DFT results

At the DFT (r2SCAN) level, Hf3Pd2Zn4 [C2/m] shows a states at the Fermi level of 0.50 per eV per atom.
At the r2SCAN+rVV10 level, BrIN2Sr4 [R-3m, rhombohedral] shows a bulk modulus of 50 GPa.
According to hybrid DFT (HSE06), Cs2Zn(CO3)2 [R-3m] has a calculated least direct gap of 5.24 eV and a calculated band gap with spin-orbit coupling of 5.24 eV.
At the DFT (r2SCAN) level, CeCoH8Li2 [P-3m1, trigonal] shows an effective density of valence states at 300 K of 2.6e+21 per cm³, a distance to the next valence band of its spin of 1.56 eV and a distance to the valence top of the other spin of 1.47 eV.
According to DFT (r2SCAN), Ga6Gd2Ru [Fm-3m, cubic] has a net moment of 0.00 μB per atom.
According to DFT (r2SCAN), Ag2S4SiTe [P1, triclinic] has a r2SCAN gap without the coupling of 1.34 eV.
At the r2SCAN+rVV10 level, Ga2I3In [I4/mmm, tetragonal] shows a mean Bader charge (In) of 0.61 e, a mean Bader charge (Ga) of 0.56 e and a mean Bader charge (I) of -0.58 e.
According to DFT (r2SCAN), Pt5Sn [R32] has an interband ε2 (0.5 eV) of 86, an interband ε2 (0.75 eV) of 61, an interband ε2 (1 eV) of 52, an interband ε2 (1.25 eV) of 39, an interband ε2 (1.5 eV) of 27 and an interband ε2 (2 eV) of 20.
According to DFT (r2SCAN), IrLaNSi [P4/nmm, tetragonal] has a field gradient Vzz (La) of -16.0 ×10²¹ V/m², a field gradient's asymmetry (La) of 0.00, a quadrupole coupling size (La) of 79.9 MHz, a highest NQR line (La) of 17.1 MHz, a field gradient Vzz (Si) of -1.75 ×10²¹ V/m² and a field gradient's asymmetry (Si) of 0.00.
At the r2SCAN+rVV10 level, Cs2SrThSe4 [P2/m] shows an elastic constant (C44) of 21.5 GPa, an elastic constant (C55) of 19.4 GPa, an elastic constant (C66) of 20.9 GPa, an elastic constant (C15) of -7.4 GPa, an elastic constant (C25) of 8.6 GPa and an elastic constant (C35) of -0.7 GPa.
Experimentally, LiNiPO4 (Pnma) has an optical gap of 5.1 eV (powder, main absorption edge in diffuse reflectance). According to hybrid DFT (HSE06), LiNiPO4 [Pnma] has a calculated least direct gap of 5.64 eV.
According to r2SCAN+rVV10, C12H10Cu2N4O8 [P2_1/c, monoclinic] has an elastic constant (C11) of 24.4 GPa, an elastic constant (C12) of 8.5 GPa, an elastic constant (C13) of 10.0 GPa, an elastic constant (C22) of 36.2 GPa, an elastic constant (C23) of 17.5 GPa and an elastic constant (C33) of 38.3 GPa.